Relaxed structures from a DFT study of Ir on Ti's site in Pb2ZrTiO6 (R3m)

They can include metastable forms and reference structures, such as a clean host or a free molecule. Learned potentials proposed many of the starting structures, and made any amorphous part.

A periodic cell (IrO36Pb12Ti5Zr6, charge +2, atomic moments summing to 2.7 μB), relaxed in r2SCAN with forces of up to 0.44 eV/Å left:
60
Lattice="5.7339 -6.621 -4.7477 -2.867 8.2762 -4.7477 5.7339 6.621 4.7477" pbc="T T T"
O 4.15 2.393 -7.599
Ir 2.853 1.61 -6.336
O 5.606 -1.703 -5.267
O 4.308 0.858 -5.332
O 2.899 3.219 -5.288
O 4.304 5.717 -5.287
O 7.137 5.74 -5.28
O 1.414 5.805 -5.281
Pb 5.734 3.35 -4.807
Zr 5.774 -0.021 -3.886
Zr 2.818 4.903 -3.912
Zr 8.571 4.988 -3.891
O 4.103 -0.809 -2.88
O 7.08 4.007 -2.854
O 4.376 4.109 -2.869
O 2.949 6.645 -2.881
O 4.169 9.063 -2.857
O 7.131 -1 -2.818
O 5.602 1.716 -2.846
O 1.277 4.095 -2.824
O 1.44 8.899 -2.818
O 8.599 6.659 -2.728
O 7.198 8.984 -2.71
Pb 5.973 -3.225 -2.544
Pb 3.041 1.575 -2.515
Pb 8.703 1.778 -2.498
Pb 5.491 6.469 -2.527
Pb 0.147 6.631 -2.487
Ti 2.903 -1.713 -1.515
Ti 8.651 -1.665 -1.479
Ti 0.01 3.309 -1.505
Ti 5.773 3.268 -1.505
Ti 2.87 8.3 -1.502
O 2.7 -0.024 -0.567
O 5.669 4.927 -0.562
O 1.46 7.334 -0.55
O 4.318 7.434 -0.573
O 8.492 -0.073 -0.493
O 1.312 2.403 -0.475
O 4.263 2.442 -0.542
O 9.991 2.419 -0.539
O 7.127 2.454 -0.51
O 2.867 9.866 -0.507
O 4.324 12.311 -0.52
Pb 0.21 0.143 -0.39
O 7.289 7.423 -0.43
Pb 5.873 -0.053 -0.094
Pb 2.922 4.949 -0.062
Pb 8.651 4.907 -0.077
Pb 5.624 9.938 -0.056
Zr 2.953 1.625 0.849
Zr 5.717 6.586 0.845
Zr 8.637 1.601 0.871
O 2.755 3.343 1.891
O 8.528 3.382 1.883
O 4.152 5.711 1.879
O 4.289 10.574 1.883
O 7.093 5.629 1.965
O 5.656 8.281 1.959
Pb 5.907 3.376 2.241

A periodic cell (IrO78Pb26Ti12Zr13, charge +2, atomic moments summing to 2.7 μB), relaxed in r2SCAN with forces of up to 0.12 eV/Å left:
130
Lattice="11.4679 -3.3105 4.7477 8.6009 1.6552 -9.4954 2.867 8.2762 9.4954" pbc="T T T"
O 9.915 2.428 -7.626
Ir 8.611 1.658 -6.363
O 12.921 0.807 -5.316
O 15.8 0.843 -5.307
O 7.261 0.858 -5.266
O 10.033 0.9 -5.336
O 8.628 3.272 -5.336
Pb 11.495 3.323 -4.768
Zr 11.524 -0.017 -3.868
Zr 17.23 -0.001 -3.876
Zr 8.612 4.979 -3.865
O 15.658 -0.826 -2.891
O 5.684 1.748 -2.871
O 11.462 1.746 -2.879
O 17.207 1.753 -2.884
O 7.069 4.086 -2.874
O 10.11 4.068 -2.869
O 12.814 4.097 -2.872
O 12.955 -0.941 -2.845
O 18.705 -0.901 -2.784
Pb 8.719 1.636 -2.465
Pb 14.399 1.666 -2.44
Pb 11.482 6.661 -2.446
Ti 14.344 -1.645 -1.493
Ti 5.787 3.312 -1.509
Ti 11.486 3.329 -1.5
Ti 17.209 3.305 -1.496
O 2.768 -0.005 -0.559
O 8.578 0.005 -0.576
O 14.336 -0.009 -0.559
O 4.282 2.471 -0.57
O 7.155 2.476 -0.561
O 10.046 2.454 -0.572
O 12.908 2.492 -0.567
O 15.782 2.456 -0.574
O 18.653 2.477 -0.577
O 11.469 4.967 -0.552
O 17.195 4.961 -0.57
O 10.039 7.438 -0.575
O 12.91 7.44 -0.55
Pb 5.805 -0.011 -0.045
Pb 11.469 0.015 -0.032
Pb 17.169 0.016 -0.035
Pb 8.625 4.992 -0.046
Pb 14.31 4.973 -0.036
Zr 2.932 1.677 0.865
Zr 8.616 1.671 0.874
Zr 14.329 1.67 0.884
Zr 11.465 6.649 0.868
Zr 17.225 6.607 0.871
O 11.448 -1.591 1.906
O 10.096 0.733 1.878
O 4.385 0.759 1.888
O 7.08 0.769 1.868
O 12.809 0.771 1.891
O 15.834 0.757 1.867
O 2.875 3.408 1.876
O 8.582 3.414 1.884
O 14.362 3.423 1.874
O 20.077 3.391 1.881
O 9.955 5.732 1.865
O 12.938 5.69 1.865
O 18.698 5.695 1.883
O 7.269 5.781 1.863
O 15.638 5.82 1.871
O 11.475 8.367 1.97
Pb 8.672 -1.617 2.298
Pb 14.469 -1.629 2.271
Pb 5.78 3.314 2.317
Pb 17.234 3.314 2.303
Pb 11.49 3.404 2.29
Pb 8.437 8.188 2.262
Pb 14.528 8.235 2.268
Ti 11.488 0.032 3.242
Ti 8.608 4.965 3.246
Ti 14.34 4.978 3.242
Ti 5.776 0.009 3.251
Ti 20.083 4.98 3.254
O 10.048 -0.873 4.181
O 12.855 -0.884 4.203
O 11.451 1.649 4.191
O 5.742 1.661 4.175
O 17.19 1.652 4.174
O 4.308 4.148 4.184
O 12.904 4.131 4.174
O 18.644 4.123 4.173
O 7.16 4.154 4.173
O 10.038 4.167 4.184
O 15.773 4.167 4.175
O 8.582 6.645 4.16
O 14.28 6.642 4.162
O 20.026 6.615 4.189
Pb 11.669 -3.159 4.437
Pb 8.616 1.649 4.717
Pb 14.357 1.672 4.705
Pb 5.729 6.621 4.711
Pb 11.505 6.616 4.709
Pb 17.292 6.62 4.692
Zr 5.751 3.317 5.637
Zr 11.475 3.328 5.612
Zr 17.19 3.306 5.602
Zr 8.604 8.262 5.627
O 7.257 2.42 6.628
O 9.967 2.431 6.632
O 12.95 2.381 6.62
O 15.662 2.454 6.619
O 5.762 5.074 6.631
O 11.506 5.077 6.618
O 17.302 5.06 6.617
O 10.083 7.355 6.633
O 7.043 7.465 6.615
O 12.783 7.463 6.597
O 4.323 7.345 6.655
Pb 11.521 0.17 7.02
Pb 8.632 4.955 7.063
Pb 14.34 4.978 7.06
Ti 14.356 1.656 8.001
Ti 5.749 6.608 7.996
Ti 11.47 6.633 7.989
O 12.9 0.814 8.925
O 14.307 3.309 8.912
O 15.813 5.74 8.933
O 7.192 5.825 8.918
O 10.056 5.773 8.935
O 12.934 5.83 8.9
O 18.687 5.825 8.901
Pb 11.473 3.311 9.462
Zr 14.341 4.969 10.351
O 12.797 4.101 11.368
O 8.573 6.706 11.379

A periodic cell (IrO78Pb26Ti12Zr13, charge +5), relaxed in r2SCAN with forces of up to 0.11 eV/Å left:
130
Lattice="11.4679 -3.3105 4.7477 8.6009 1.6552 -9.4954 2.867 8.2762 9.4954" pbc="T T T"
O 10.102 2.207 -7.467
Ir 8.621 1.66 -6.396
O 7.134 1.094 -5.398
O 9.796 0.633 -5.342
O 15.729 0.704 -5.297
O 12.809 1.005 -5.317
O 8.854 3.176 -5.312
Pb 11.533 3.341 -4.755
Zr 17.168 0.037 -3.897
Zr 11.552 -0.021 -3.84
Zr 8.622 5.02 -3.836
O 11.313 1.747 -2.88
O 5.62 1.769 -2.89
O 17.097 1.757 -2.863
O 12.934 3.926 -2.887
O 7.193 3.981 -2.861
O 10.235 4.231 -2.871
O 15.804 -0.992 -2.843
O 13.097 -0.749 -2.843
O 18.936 -0.648 -2.795
Pb 8.625 1.652 -2.456
Pb 11.451 6.631 -2.469
Pb 14.352 1.688 -2.442
Ti 14.375 -1.638 -1.483
Ti 5.763 3.291 -1.489
Ti 11.471 3.308 -1.491
Ti 17.209 3.309 -1.482
O 8.777 0.019 -0.582
O 18.604 2.305 -0.567
O 7.12 2.36 -0.561
O 12.861 2.363 -0.569
O 12.825 7.616 -0.551
O 3.042 -0.013 -0.527
O 14.526 -0.024 -0.514
O 4.262 2.585 -0.545
O 10.004 2.596 -0.545
O 15.746 2.598 -0.549
O 11.637 4.969 -0.542
O 10.002 7.352 -0.527
Pb 5.744 -0.005 -0.067
Pb 14.361 4.998 -0.057
Pb 11.466 0.036 -0.036
Pb 17.174 0.044 -0.004
Pb 8.615 4.985 -0.044
Zr 2.905 1.649 0.848
Zr 8.606 1.68 0.888
Zr 14.329 1.674 0.892
Zr 11.482 6.586 0.853
O 11.414 -1.574 1.913
O 7.19 0.589 1.878
O 12.903 0.681 1.912
O 4.507 0.947 1.889
O 10.178 0.856 1.89
O 15.966 0.935 1.87
O 2.778 3.395 1.861
O 8.461 3.428 1.896
O 14.239 3.433 1.901
O 20.036 3.44 1.878
O 10.086 5.588 1.895
O 15.782 5.661 1.885
O 13.096 5.909 1.87
O 18.872 5.9 1.901
O 7.394 5.962 1.886
O 11.239 8.445 1.925
Pb 14.306 -1.662 2.282
Pb 8.646 -1.539 2.254
Pb 5.694 3.302 2.296
Pb 11.476 3.33 2.294
Pb 17.153 3.274 2.295
Pb 8.42 8.166 2.271
Pb 14.556 8.188 2.27
Ti 14.352 4.976 3.237
Ti 5.757 0.039 3.255
Ti 11.508 0.01 3.267
Ti 8.627 4.954 3.271
Ti 20.064 4.969 3.268
O 12.863 -0.95 4.208
O 10.023 -0.776 4.19
O 11.619 1.648 4.205
O 17.342 1.643 4.204
O 5.928 1.653 4.196
O 4.239 3.989 4.207
O 9.971 4.003 4.215
O 15.733 4.064 4.194
O 18.606 4.248 4.189
O 7.126 4.292 4.203
O 12.848 4.303 4.189
O 8.822 6.645 4.18
O 14.513 6.67 4.156
O 20.291 6.582 4.284
Pb 14.344 1.602 4.703
Pb 8.634 1.683 4.701
Pb 5.717 6.606 4.707
Pb 11.494 6.591 4.737
Pb 17.244 6.564 4.691
Zr 5.778 3.33 5.643
Zr 11.508 3.331 5.618
Zr 17.184 3.288 5.616
Zr 8.578 8.258 5.648
O 13.063 2.518 6.635
O 7.399 2.581 6.642
O 5.606 5.068 6.65
O 11.342 5.077 6.624
O 17.168 5.065 6.609
O 12.936 7.254 6.604
O 10.249 7.567 6.586
O 10.128 2.241 6.659
O 15.773 2.323 6.671
O 7.211 7.261 6.662
O 4.506 7.564 6.652
Pb 11.444 0.201 7.02
Pb 8.595 5.001 7.051
Pb 14.355 4.962 7.054
Ti 14.35 1.64 8.009
Ti 5.739 6.618 8.031
Ti 11.496 6.649 8.002
O 12.836 0.88 8.891
O 18.616 5.648 8.918
O 12.856 5.69 8.94
O 10.004 5.938 8.943
O 15.757 5.868 8.906
O 8.825 3.29 8.96
O 14.448 3.273 8.97
O 7.112 5.658 8.953
Pb 11.468 3.366 9.432
Zr 14.374 4.978 10.344
Zr 8.658 4.947 10.373
O 8.377 6.704 11.397
O 13.026 4.036 11.534
Pb 14.169 4.92 13.781

A periodic cell (IrO36Pb12Ti5Zr6, charge +5), relaxed in r2SCAN with forces of up to 0.39 eV/Å left:
60
Lattice="5.7339 -6.621 -4.7477 -2.867 8.2762 -4.7477 5.7339 6.621 4.7477" pbc="T T T"
O 4.152 2.485 -7.486
Ir 2.864 1.644 -6.375
O 4.234 0.783 -5.419
O 1.454 5.721 -5.369
O 5.727 -1.665 -5.29
O 4.303 5.69 -5.33
O 7.122 5.671 -5.286
O 2.865 3.082 -5.212
Pb 5.799 3.445 -4.816
Pb 2.879 -1.628 -4.738
Zr 5.821 0.047 -3.856
Zr 2.86 4.984 -3.901
Zr 8.616 5.013 -3.915
O 4.271 -0.895 -2.892
O 5.68 1.795 -2.881
O 7.132 4.07 -2.87
O 1.284 4.167 -2.876
O 4.443 4.22 -2.857
O 2.836 6.708 -2.886
O 8.594 6.834 -2.866
O 7.21 -0.94 -2.814
O 1.466 9.016 -2.841
O 4.16 9.1 -2.848
O 7.249 9.079 -2.696
Pb 5.726 -3.047 -2.555
Pb 2.811 1.537 -2.472
Pb 8.609 1.885 -2.528
Pb 5.566 6.474 -2.462
Pb 0.248 6.656 -2.462
Ti 2.842 -1.687 -1.491
Ti 8.606 -1.653 -1.465
Ti 5.718 3.279 -1.515
Ti 0.023 3.382 -1.539
Ti 2.901 8.325 -1.493
O 2.89 -0.031 -0.553
O 1.403 2.418 -0.581
O 10.092 2.364 -0.566
O 7.173 2.453 -0.571
O 5.746 4.957 -0.561
O 1.442 7.416 -0.581
O 7.31 7.358 -0.622
O 4.342 7.453 -0.588
O 4.36 12.303 -0.558
O 4.309 2.468 -0.534
O 2.863 9.904 -0.5
O 8.692 -0.094 -0.431
Pb 5.676 0.045 -0.094
Pb 2.882 4.931 -0.057
Pb 5.666 9.981 -0.068
Zr 2.881 1.679 0.839
Zr 8.52 1.663 0.834
Zr 5.674 6.568 0.87
O 2.909 3.409 1.848
O 8.61 3.436 1.808
O 7.288 5.785 1.888
O 5.817 8.315 1.891
O 4.325 10.597 1.877
O 4.263 5.731 1.981
Pb 5.672 3.299 2.256
Pb 5.594 6.917 4.329

A periodic cell (IrO78Pb26Ti12Zr13, charge +5), relaxed in r2SCAN with forces of up to 0.20 eV/Å left:
130
Lattice="11.4679 -3.3105 4.7477 8.6009 1.6552 -9.4954 2.867 8.2762 9.4954" pbc="T T T"
O 9.923 2.457 -7.515
Ir 8.601 1.671 -6.402
O 9.933 0.846 -5.386
O 7.252 0.871 -5.381
O 15.78 0.805 -5.329
O 12.874 0.863 -5.324
O 8.619 3.18 -5.303
Pb 11.508 3.366 -4.731
Zr 17.129 0.049 -3.893
Zr 11.53 -0.007 -3.848
Zr 8.602 5.03 -3.849
O 12.975 -0.914 -2.852
O 15.664 -0.832 -2.864
O 5.763 1.78 -2.89
O 11.447 1.76 -2.87
O 17.169 1.774 -2.886
O 7.082 4.126 -2.861
O 10.133 4.123 -2.87
O 12.832 4.071 -2.884
O 18.76 -0.825 -2.761
Pb 8.596 1.66 -2.433
Pb 14.343 1.693 -2.422
Pb 11.445 6.644 -2.445
Ti 14.352 -1.617 -1.476
Ti 5.744 3.302 -1.501
Ti 11.455 3.314 -1.487
Ti 17.188 3.315 -1.483
O 8.622 0.037 -0.59
O 18.642 2.423 -0.59
O 4.276 2.492 -0.574
O 7.156 2.477 -0.565
O 10.034 2.488 -0.552
O 12.897 2.479 -0.564
O 15.775 2.477 -0.561
O 10.027 7.407 -0.566
O 2.847 0.002 -0.534
O 14.346 0.006 -0.542
O 11.486 4.969 -0.535
O 17.254 4.958 -0.538
O 12.91 7.43 -0.544
Pb 5.737 -0.002 -0.058
Pb 11.446 0.023 -0.049
Pb 17.153 0.061 0.004
Pb 8.613 5.003 -0.05
Pb 14.304 5.02 -0.049
Zr 2.908 1.677 0.844
Zr 11.458 6.637 0.841
Zr 8.594 1.691 0.888
Zr 14.309 1.692 0.895
O 7.1 0.711 1.865
O 10.081 0.698 1.883
O 4.413 0.845 1.894
O 12.81 0.76 1.897
O 15.865 0.8 1.853
O 2.912 3.419 1.852
O 8.565 3.43 1.898
O 14.356 3.447 1.894
O 20.076 3.438 1.866
O 9.991 5.71 1.884
O 12.939 5.73 1.885
O 18.751 5.8 1.915
O 7.307 5.861 1.872
O 15.625 5.863 1.876
O 11.431 8.459 1.926
O 11.497 -1.627 1.958
Pb 14.291 -1.645 2.287
Pb 8.606 -1.543 2.267
Pb 5.704 3.305 2.315
Pb 17.209 3.271 2.306
Pb 11.479 3.484 2.277
Pb 8.366 8.148 2.271
Pb 14.578 8.168 2.258
Ti 5.729 0.046 3.247
Ti 11.477 0.083 3.232
Ti 14.33 4.985 3.249
Ti 8.598 4.97 3.258
Ti 20.069 4.992 3.276
O 10.078 -0.904 4.198
O 12.865 -0.869 4.202
O 5.774 1.666 4.188
O 11.449 1.66 4.196
O 17.186 1.661 4.185
O 4.286 4.121 4.191
O 7.147 4.184 4.175
O 10.017 4.153 4.21
O 12.893 4.173 4.192
O 15.779 4.199 4.189
O 18.632 4.154 4.175
O 8.614 6.667 4.164
O 14.324 6.673 4.159
Pb 11.358 -3.032 4.289
O 20.168 6.602 4.259
Pb 8.609 1.708 4.718
Pb 14.339 1.651 4.713
Pb 5.709 6.602 4.728
Pb 17.229 6.579 4.699
Pb 11.476 6.637 4.76
Zr 5.755 3.337 5.643
Zr 17.168 3.299 5.601
Zr 11.47 3.359 5.611
Zr 8.546 8.273 5.651
O 10.022 2.361 6.642
O 12.931 2.358 6.621
O 7.304 2.488 6.642
O 15.654 2.47 6.638
O 5.741 5.085 6.629
O 11.479 5.1 6.62
O 17.324 5.067 6.621
O 10.132 7.434 6.599
O 12.817 7.428 6.593
O 4.38 7.41 6.659
O 7.089 7.419 6.653
Pb 11.457 0.29 6.991
Pb 8.547 5.009 7.072
Pb 14.345 5.001 7.065
Ti 14.342 1.649 8
Ti 5.706 6.631 8.031
Ti 11.467 6.663 7.999
O 12.887 0.775 8.895
O 14.3 3.296 8.927
O 7.167 5.784 8.922
O 10.036 5.849 8.947
O 12.91 5.828 8.928
O 15.793 5.774 8.917
O 18.682 5.821 8.914
Pb 11.472 3.375 9.476
Zr 14.344 4.961 10.341
Zr 8.635 4.957 10.361
O 12.867 4.097 11.433
O 8.465 6.724 11.376

A periodic cell (IrO36Pb12Ti5Zr6, charge +4, atomic moments summing to 0.9 μB), relaxed in r2SCAN with forces of up to 0.39 eV/Å left:
60
Lattice="5.7339 -6.621 -4.7477 -2.867 8.2762 -4.7477 5.7339 6.621 4.7477" pbc="T T T"
O 4.219 2.102 -7.625
O 1.575 2.53 -7.431
Ir 2.849 1.646 -6.321
O 3.166 3.281 -5.406
O 5.866 -1.636 -5.311
O 4.142 0.753 -5.296
O 4.143 5.942 -5.262
O 1.262 5.614 -5.229
O 6.973 5.656 -5.152
O 1.459 1.158 -5.11
Pb 5.809 3.342 -4.792
Zr 2.841 4.97 -3.854
Zr 8.61 4.974 -3.855
Zr 5.751 0.009 -3.836
O 1.432 3.847 -2.876
O 4.478 4.279 -2.856
O 4.212 8.948 -2.859
O 4.243 -1.023 -2.822
O 7.203 -0.868 -2.822
O 5.52 1.744 -2.796
O 7.169 3.905 -2.835
O 2.642 6.651 -2.78
O 1.48 9.067 -2.789
O 8.268 6.652 -2.588
Pb 5.887 -3.14 -2.497
Pb 2.86 1.634 -2.491
Pb 8.667 1.725 -2.453
Pb 5.631 6.468 -2.487
Pb 0.206 6.719 -2.455
Ti 2.901 -1.698 -1.495
Ti -0.015 3.331 -1.468
Ti 5.745 3.277 -1.488
Ti 2.888 8.316 -1.471
Ti 8.62 -1.651 -1.429
O 5.904 4.998 -0.57
O 2.822 -0.01 -0.542
O 8.606 -0.003 -0.507
O 1.289 2.339 -0.496
O 7.048 2.389 -0.461
O 4.205 2.614 -0.499
O 9.896 2.666 -0.501
O 4.231 7.349 -0.548
O 1.351 7.585 -0.482
O 2.981 9.951 -0.521
O 4.135 12.594 -0.514
Pb 0.284 -0.006 -0.391
Pb 5.851 0.017 -0.101
Pb 8.567 4.896 -0.052
Pb 2.823 4.958 -0.061
Pb 5.721 9.919 -0.004
Zr 8.61 1.63 0.876
Zr 2.943 1.68 0.862
Zr 5.649 6.574 0.893
O 8.34 3.39 1.926
O 4.438 10.784 1.874
O 2.617 3.341 1.965
O 4.225 5.594 1.952
O 7.213 5.866 1.956
O 5.503 8.307 1.976
Pb 5.835 3.302 2.281

A periodic cell (IrO78Pb26Ti12Zr13, charge +4, atomic moments summing to 0.9 μB), relaxed in r2SCAN with forces of up to 0.12 eV/Å left:
130
Lattice="11.4679 -3.3105 4.7477 8.6009 1.6552 -9.4954 2.867 8.2762 9.4954" pbc="T T T"
O 9.967 2.23 -7.608
Ir 8.571 1.653 -6.377
O 8.771 3.251 -5.4
O 9.868 0.765 -5.341
O 15.681 0.753 -5.276
O 12.793 0.948 -5.299
O 7.151 1.067 -5.269
Pb 11.5 3.337 -4.748
Zr 17.174 -0.001 -3.882
Zr 11.499 -0.015 -3.839
Zr 8.57 5.005 -3.84
O 15.697 -0.95 -2.879
O 5.541 1.746 -2.872
O 11.297 1.74 -2.852
O 17.016 1.742 -2.858
O 7.125 3.945 -2.869
O 12.847 3.974 -2.871
O 10.148 4.183 -2.882
O 12.993 -0.812 -2.822
O 18.777 -0.763 -2.761
Pb 11.449 6.603 -2.453
Pb 14.38 1.637 -2.443
Pb 8.58 1.656 -2.447
Ti 14.318 -1.655 -1.484
Ti 5.726 3.307 -1.493
Ti 11.434 3.289 -1.488
Ti 17.163 3.289 -1.478
O 8.677 0.005 -0.557
O 18.539 2.334 -0.558
O 7.06 2.367 -0.558
O 4.191 2.57 -0.556
O 15.676 2.582 -0.552
O 11.543 4.977 -0.556
O 17.29 4.957 -0.563
O 2.836 -0.004 -0.544
O 14.452 -0.011 -0.545
O 12.798 2.386 -0.539
O 9.939 2.587 -0.544
O 9.938 7.373 -0.52
O 12.784 7.584 -0.523
Pb 5.746 -0.013 -0.035
Pb 11.426 0.027 -0.025
Pb 17.141 -0.006 -0.003
Pb 14.299 4.948 -0.037
Pb 8.573 4.981 -0.045
Zr 2.89 1.678 0.867
Zr 8.57 1.67 0.897
Zr 14.292 1.659 0.897
Zr 11.428 6.592 0.869
Zr 17.195 6.599 0.878
O 11.265 -1.585 1.922
O 7.093 0.649 1.879
O 12.847 0.647 1.899
O 4.399 0.878 1.899
O 10.135 0.877 1.892
O 15.897 0.88 1.865
O 2.68 3.393 1.886
O 8.376 3.42 1.904
O 14.176 3.407 1.908
O 19.921 3.389 1.915
O 9.986 5.6 1.881
O 15.68 5.678 1.88
O 12.982 5.819 1.88
O 18.729 5.818 1.901
O 7.3 5.926 1.892
O 11.245 8.36 2.037
Pb 8.641 -1.645 2.294
Pb 14.358 -1.636 2.28
Pb 5.733 3.313 2.317
Pb 17.174 3.334 2.316
Pb 11.473 3.353 2.29
Pb 8.395 8.146 2.258
Pb 14.523 8.24 2.273
Ti 14.299 4.992 3.249
Ti 5.733 0.022 3.274
Ti 11.442 0.012 3.263
Ti 8.577 4.955 3.27
Ti 20.048 4.979 3.281
O 12.769 -0.974 4.21
O 9.939 -0.72 4.208
O 17.277 1.644 4.193
O 5.821 1.669 4.193
O 11.558 1.65 4.198
O 4.185 4.038 4.221
O 9.916 4.032 4.209
O 15.672 4.072 4.197
O 18.544 4.244 4.204
O 7.053 4.292 4.199
O 12.797 4.271 4.202
O 20.114 6.632 4.203
O 8.731 6.653 4.174
O 14.384 6.666 4.156
Pb 8.601 1.623 4.707
Pb 14.296 1.667 4.703
Pb 5.651 6.603 4.716
Pb 11.455 6.606 4.733
Pb 17.251 6.581 4.688
Zr 5.729 3.315 5.65
Zr 11.44 3.324 5.615
Zr 17.133 3.301 5.621
Zr 8.533 8.244 5.651
O 10.022 2.269 6.644
O 7.312 2.549 6.638
O 12.974 2.494 6.633
O 11.273 5.077 6.612
O 17.123 5.058 6.635
O 7.078 7.321 6.646
O 12.846 7.288 6.601
O 10.148 7.522 6.629
O 15.693 2.324 6.651
O 5.547 5.07 6.658
O 4.342 7.502 6.69
Pb 11.485 0.212 7.029
Pb 8.598 4.938 7.063
Pb 14.308 5.011 7.06
Ti 14.318 1.656 8.013
Ti 5.713 6.595 8.013
Ti 11.431 6.648 8.001
O 12.779 0.916 8.921
O 14.387 3.297 8.944
O 12.817 5.703 8.905
O 18.598 5.698 8.908
O 15.714 5.857 8.946
O 7.069 5.714 8.953
O 9.953 5.903 8.952
Pb 11.457 3.338 9.472
Zr 14.297 4.969 10.359
O 12.824 4.006 11.395
O 8.374 6.696 11.409
Pb 14.538 4.982 13.862

A periodic cell (IrO36Pb12Ti5Zr6, charge +4, atomic moments summing to 0.9 μB), relaxed in r2SCAN with forces of up to 0.58 eV/Å left:
60
Lattice="5.7339 -6.621 -4.7477 -2.867 8.2762 -4.7477 5.7339 6.621 4.7477" pbc="T T T"
O 4.169 2.458 -7.496
O 1.544 2.536 -7.434
Ir 2.87 1.647 -6.35
O 4.214 0.714 -5.4
O 1.438 5.722 -5.352
O 5.769 -1.683 -5.272
O 4.297 5.72 -5.324
O 7.128 5.698 -5.286
O 2.959 3.102 -5.173
Pb 5.788 3.413 -4.806
Pb 2.86 -1.597 -4.736
Zr 5.811 0.044 -3.864
Zr 2.864 4.958 -3.906
Zr 8.598 5.014 -3.878
O 4.271 -0.908 -2.884
O 5.665 1.798 -2.881
O 1.309 4.161 -2.855
O 2.869 6.706 -2.887
O 8.515 6.848 -2.893
O 7.208 -0.916 -2.806
O 7.118 4.078 -2.848
O 4.445 4.233 -2.837
O 1.502 9.041 -2.841
O 4.18 9.111 -2.829
Pb 5.744 -3.045 -2.542
Pb 2.826 1.547 -2.465
Pb 8.634 1.848 -2.475
Pb 5.55 6.473 -2.47
Pb 0.234 6.583 -2.475
Ti 2.844 -1.679 -1.475
Ti 8.616 -1.656 -1.461
Ti 0.033 3.348 -1.52
Ti 5.73 3.286 -1.5
Ti 2.887 8.321 -1.483
O 1.413 2.399 -0.576
O 7.172 2.449 -0.559
O 1.437 7.429 -0.572
O 4.323 7.448 -0.572
O 7.296 7.391 -0.593
O 2.906 -0.021 -0.545
O 10.103 2.366 -0.544
O 4.305 2.483 -0.529
O 5.75 4.962 -0.534
O 2.868 9.918 -0.493
O 4.332 12.35 -0.546
O 8.684 -0.074 -0.43
Pb 5.719 0.03 -0.069
Pb 5.647 9.975 -0.057
Pb 2.884 4.918 -0.046
Zr 2.893 1.665 0.858
Zr 8.548 1.672 0.866
Zr 5.669 6.594 0.885
O 8.559 3.462 1.815
O 2.885 3.414 1.854
O 7.288 5.831 1.901
O 5.768 8.361 1.868
O 4.327 10.659 1.916
O 4.245 5.754 1.98
Pb 5.699 3.294 2.281
Pb 5.603 6.841 4.438
